First-principles data

With r2SCAN+rVV10, we obtain for CdZn2I6 in Pc, monoclinic a volume of 42.4 Å³/atom. Calculations on Sc3Ru4Sn in Im-3m, cubic with PBEsol yield a volume of 15.8 Å³/atom. Calculations on CaOs3PdSb12 in R-3, rhombohedral with r2SCAN yield a volume of 24.3 Å³/atom. With r2SCAN+U, we obtain for Ni15Ti4O24 in P-3m1 a volume of 10.1 Å³/atom. With r2SCAN, we obtain for Sr2RhCd in P21/m, monoclinic a volume of 30.0 Å³/atom. Calculations on NaBa4Be2Zr2B6O18ICl2 in P42nm with PBEsol yield a volume of 14.5 Å³/atom. With r2SCAN, we obtain for NbMoGeSi3 in P4mm a volume of 14.4 Å³/atom. Experiment gives CO2 (Pa-3) a volume of 14.82 Å³/atom (150 K, diffraction). Calculations on CO2 in R-3m with rev-vdW-DF2 yield a volume of 14.9 Å³/atom. Calculations on Ho2PdGe6 in Amm2 with r2SCAN yield a volume of 19.7 Å³/atom. With r2SCAN+rVV10, we obtain for Cs2PbCdBr3Cl3 in R3, rhombohedral a volume of 34.0 Å³/atom. Calculations on TiNb4O5 in R-3m, rhombohedral with PBEsol yield a volume of 12.0 Å³/atom. Calculations on Li3InSn2 in Cmcm, orthorhombic with r2SCAN+rVV10 yield a volume of 21.3 Å³/atom. As measured, Nb2CS2 (P-3m1) has a volume of 15.82 Å³/atom (diffraction). Calculations on 1T-Nb2CS2 with vdW-DF-cx yield a volume of 15.7 Å³/atom. Calculations on Ge3P4 in P-43m, cubic with HSE06 yield a volume of 20.3 Å³/atom. With r2SCAN, we obtain for PdCu3Zn4 in I4/mmm, tetragonal a volume of 12.9 Å³/atom. With r2SCAN+rVV10, we obtain for TiRuP in P-62m, hexagonal a volume of 13.6 Å³/atom. Calculations on HgAl2Te4 in Pc with r2SCAN+rVV10 yield a volume of 32.2 Å³/atom. Calculations on ZnSc2S4 in Fd-3m with r2SCAN yield a volume of 20.6 Å³/atom. With r2SCAN, we obtain for Zn2AsI in Pna21 a volume of 27.3 Å³/atom. With r2SCAN+rVV10, we obtain for (NO)(PF6) in I213 a volume of 11.6 Å³/atom. Calculations on NaLiHgGeSe4 in I-4, tetragonal with r2SCAN+rVV10 yield a volume of 26.0 Å³/atom. With r2SCAN+U, we obtain for Na2PbNiO4 in C2/c, monoclinic a volume of 11.7 Å³/atom. Calculations on NiTiO4 in I41md, tetragonal with r2SCAN+U yield a volume of 9.6 Å³/atom. Calculations on ordered Sc0.1Al0.9N in P3m1, trigonal with r2SCAN yield a volume of 10.6 Å³/atom.